We ran DFT (r2SCAN) on CrNi₁₅Sb₄ (#11) and found that its crystallographic density D_x is 9.62 g/cm^3, its decomposition energy (negative if stable) is 39 meV atom⁻¹, its cohesive energy is 4.24 eV/atom and its DOS at E_F is 0.76 per eV per atom.
We ran r²SCAN+rVV10 on Ag₄Ge₂HgS₇ (#9) and found that its atomic volume is 22 Å³ per atom. In experiments on Ag4Ge2HgS7 (Cc), the volume is 22.32 Å³/atom (diffraction).
When the (130) surface of BaCuScTe3 (Cmcm) is calculated with r²SCAN+rVV10, the ionization energy is 4.1 eV.
When the Al₁₆Fe₃Y₄(101) surface (#123) is calculated with DFT (r2SCAN), the surface energy σ is 1.5 J/m².
We ran r²SCAN+rVV10 on S₂Sc₃ (#186) and found that its atomic volume is 19 Å³ per atom.
We ran DFT (r2SCAN) on the alpha-tantalum hemicarbide(011̄1) surface and found that its adsorption energy E_ads of H at the r2SCAN level is -1.467 eV.
When Cu2InGaO4 (P-3m1) is calculated with DFT (r2SCAN), the computed electronic band gap is 0.8 eV.
When the (103) surface of La2Ni4GeP3 (P4mm) (no spin) is calculated with DFT (r2SCAN), the surface energy σ is 0.9 J/m².
We ran DFT (r2SCAN) on a neutral O vacancy in Ca3IrO6 (R-3) and found that its M_tot(with vacancy) − M_tot(pristine) is 0.14 μB.
We ran DFT (r2SCAN) on the Ba₄Bi₂O(100) surface (#107) (remark: a learned potential puts a cut that couldn't be used 0.16 J/m² lower) and found that its electron affinity E_ea calculated with a semilocal XC functional is 1.82 eV and its semilocal ionisation potential IP = E_vac − E_V is 2.74 eV.
We ran DFT (r2SCAN) on TiMnSb (P4/nmm) and found that its elastic shear modulus is 42 GPa and its elastic modulus is 110 GPa.
We ran optB86b-vdW on the (11-20) surface of Pd2AuTe6 (P-31m) and found that its work function is 4.8 eV.
We ran DFT (r2SCAN) on GaAlSb2 (I-42d) and found that its crystallographic density D_x is 4.84 g/cm^3, its decomposition energy (negative if stable) is 3 meV atom⁻¹ and its cohesive energy is 3.13 eV/atom.
We ran r²SCAN, without spin-orbit coupling, over all directions on BaHfN₂ (#129) and found that its effective mass of electrons is 0.33 m_0.
When the As₇Ga₈Sb(111) surface (#216) is calculated with DFT (r2SCAN) (remark: may be polar), the surface energy σ is 1.0 J/m².
When Mg3Ga3N5 (P-1) is calculated with G0W0 with spin-orbit coupling, the computed electronic band gap is 3.0 eV.
We ran DFT (r2SCAN) on the Hf₅Hg₃(111) surface (#140) and found that its surface energy σ is 1.7 J/m².
When Nb₂O₄Sr (#57) is calculated with G0W0@r²SCAN (with r²SCAN's spin-orbit coupling added), the computed direct QP gap (G₀W₀+SOC) is 2.26 eV and the computed energy of the minimum direct gap above E_g in G₀W₀ with SO coupling is 0.34 eV.
When a neutral Se vacancy in orthorhombic BiSbSe3 (Pnma) is calculated with r²SCAN+D4, the M_tot(with vacancy) − M_tot(pristine) is 0.00 μB.
We ran r²SCAN (on a learned potential's structures, which DFT didn't relax again where its forces were small, with any size correction from that potential's own relaxations) on F₂LaNa₃O₁₂Ta₄ (#166) and found that its 3D O vacancy migration barrier is 1.55 eV.
When BaO₃Zn₂ (#71) is calculated with DFT (r2SCAN), the hole polaron level above the VBM is 1.03 eV and the hole self-trapping energy is 0.097 eV.
When the Ti₃Zr(213̄0) surface (#194) is calculated with DFT (PBEsol), the work function is 3.5 eV.
We ran DFT (r2SCAN) on MgRu₂Si (#63) and found that its elastic shear modulus is 79 GPa and its elastic modulus is 204 GPa.
When Ag₁₆S₁₆Sn₇Te₈W (#42) is calculated with r²SCANh, the atomic volume is 27 Å³ per atom.
When rock salt hafnium nitride (#225) is calculated with DFT (PBEsol), the B_0 is 286 GPa. In the lab, it shows a bulk modulus of 306 GPa (rock salt).
When the GeO₆V₂(110) surface (#136) is calculated with DFT (r2SCAN), the work function is 5.5 eV.
When Bi2AsS2 (C2/m) is calculated with r²SCAN+rVV10, the atomic volume is 26 Å³ per atom.
When AcHgBi2 (P4/nmm) is calculated with DFT (PBEsol), the elastic shear modulus is 21 GPa and the elastic modulus is 55 GPa.
When the S₂Sc₅(201) surface (#15) is calculated with r²SCAN+rVV10, the work function is 3.4 eV.
We ran DFT (r2SCAN) on the Heᵢ defect in Hf₂S₃ (#12) and found that its M_tot(host cell + one He atom) − M_tot(host cell) is 0.00 μB.
We ran r²SCAN+U on AgO₆V₂ (#2) and found that its site magnetic moment (max.) is 0.37 μB, its volume magnetization μ_0M is 0.00 T and its energy advantage of parallel spin alignment over the best alternative arrangement is -47 meV per magnetic atom.
When CoFe₆Si (#123) is calculated with DFT (r2SCAN), the elastic shear modulus is 88 GPa and the elastic modulus is 227 GPa.